crystal & symmetry & case & experiment & theory & remark & result \\
\hline
Zr₆Ga₂C & No. 14 & (10-2) surface & - & r²SCAN & - & work function φ 3.5 eV \\
K₃H(CO₃) & No. 167 & - & - & r2SCAN+rVV10 & - & theoretical density 2.30 g/cm3; ΔE vs. competing phases 17 meV/atom; E_coh 4.20 eV atom⁻¹ \\
Hf₁₀Ta₆C₁₅ & No. 229 & - & - & PBEsol & - & formation energy -0.9 eV atom⁻¹ \\
Mg₂HgZnTe₄ & No. 121 & - & - & r2SCAN+rVV10 & - & formation energy -0.7 eV atom⁻¹ \\
zirconium diphosphide (ZrP₂) & No. 140 & - & - & r²SCAN & - & G-modulus 88 GPa; modulus of elasticity 217 GPa \\
FeNi₂B & No. 62 & - & - & r²SCAN & - & magnetic moment 0.8 μB per atom \\
KNi10Si5 & P4/m & - & - & r²SCAN & - & formation energy -0.3 eV atom⁻¹ \\
ordered Sn₀.₁Si₀.₉ & No. 13 & - & - & r²SCAN & - & average volume per atom 21 Å³/atom \\
MoIrPt₇ & No. 42 & (001) surface & - & r²SCAN & - & E_surf 2.0 J m-2 \\
BaMg₃GeN₄ & No. 2 & - & - & r²SCAN & - & average volume per atom 14 Å³/atom \\
GeV₂F₁₂ & No. 148 & - & - & r2SCAN+U+rVV10 & the magnetic order is undecided & magnetic moment 0.1 μB per atom \\
BaZnSi & No. 187 & - & BaZnSi (P63/mmc): volume 26.90 Å³/atom (diffraction) & PBEsol & - & average volume per atom 26 Å³/atom \\
Sr₄AsTe₂Br & No. 139 & - & - & HSE06 & - & theoretical bandgap energy 1.9 eV \\
SrBiSbO6 & P312 & (10-11) surface & - & r²SCAN & - & E_surf 0.9 J m-2 \\
Y₄N₂Po₃ & No. 12 & - & - & r²SCAN & - & average volume per atom 27 Å³/atom \\
Zn₄GaAlAs₂Se₄ & No. 3 & - & - & G0W0 with spin-orbit coupling & - & theoretical bandgap energy 2.2 eV \\